First-principles data

Formula; Space group; Functional; Cell volume per atom [A^3/atom]; expt.
PtFe; R-3m; r2SCAN; 14; PtFe (P4/mmm): volume = 13.70 Å³/atom (diffraction)
In6P3NSb2; #156; PET-MAD-S 1.6 (machine-learned potential); 27; -